KTiOTe [Pmm2] by PBE => volume 27.5 Å^3/atom
Ga6Al2TeSe7 [#156] by SevenNet-l3i5+D3(BJ) (machine-learned potential) => volume 25.3 Å^3/atom
WMo3N4 [#164], +1% (0001) biaxial strain by PBEsol => volume 10.1 Å^3/atom
LuZn3PAs2 [#187], -1% [0001] uniaxial strain by rev-vdW-DF2 => volume 25.3 Å^3/atom
Cu2Cd2N [P4/mmm] by LDA => volume 14.8 Å^3/atom
Ag2H [#164] by PBE+D3 => volume 12.3 Å^3/atom
In3PAs2 [P3m1], +2% uniaxial strain along [0001] by PET-OMat-S (machine-learned potential) => volume 28.9 Å^3/atom
SnGeSe4 [#82], -0.75% (001) biaxial strain by PBE => volume 31.8 Å^3/atom
ZrTiO4 [#123] by MACE-MPA-0 (machine-learned potential) => volume 10.5 Å^3/atom
beta′-AgZn [Pm-3m] by PET-OMat-S (machine-learned potential) => volume 16.1 Å^3/atom [measured: volume 15.72 Å³/atom (diffraction)]
Pt2GeSi [#26] by PBEsol => volume 15.5 Å^3/atom
Ni2Ag3Cu2Ga [#47], -2% (001) biaxial strain by PET-OMat-S (machine-learned potential) => volume 13.9 Å^3/atom
SnGeTe2 [#123] by PBEsol => volume 28.5 Å^3/atom
SmLa [#123] by PET-OMat-S (machine-learned potential) => volume 35.4 Å^3/atom
TaTi3Ge4Si4 [#5] by r²SCAN => volume 15.0 Å^3/atom
BiS2 [#12], +2% (001) biaxial strain by PBE+D3 => volume 25.2 Å^3/atom
ZrIr3Si3Ge [Pm] by PBEsol => volume 15.5 Å^3/atom
NaLaSn2O6 [#225], at 5 gigapascals by PBE => volume 13.1 Å^3/atom
LuNi2P2C [#139] by optB88-vdW => volume 13.5 Å^3/atom
fluorite-type BaF2, +0.8% [111] uniaxial strain by PBE (remark: doubtful) => volume 20.3 Å^3/atom [measured: unstrained BaF2 (Fm-3m): volume 19.86 Å³/atom (diffraction)]
cubic SrTiO3 by LDA => volume 11.5 Å^3/atom [measured: volume 11.91 Å³/atom (diffraction)]
Na2PdC2 [#164], +1% (0001) biaxial strain by PET-OMat-S (machine-learned potential) => volume 18.9 Å^3/atom
In [#166] by r2SCAN+D3(BJ) => volume 26.2 Å^3/atom [measured: In (I4/mmm): volume 25.49 Å³/atom (diffraction)]
GaTaSe4 [#10], -1.5% [001] uniaxial strain by PBE+D3(BJ) => volume 22.3 Å^3/atom